DFT results

Ag (Fm-3m), -0.75% biaxial strain in the (001) plane; r2SCAN; density of states within about 0.2 eV of the Fermi level: 0.256 states/eV per atom; mean Fermi velocity: 14.75 10⁵ m/s; Drude plasma energy (mean over directions): 9.365 eV; Drude plasma energy (in the basal plane): 9.365 eV; Drude plasma energy (along c): 9.366 eV; resistivity times mean free path, ρλ (mean over directions): 8.446 10⁻¹⁶ Ω m²; vs experimental value: unstrained Ag (Fm-3m): plasma energy 9.1 eV (Drude model parameter), plasma energy 9.01 eV (Drude fit by eye to infrared optical constants), plasma energy 8.9 eV (Drude fit to optical data)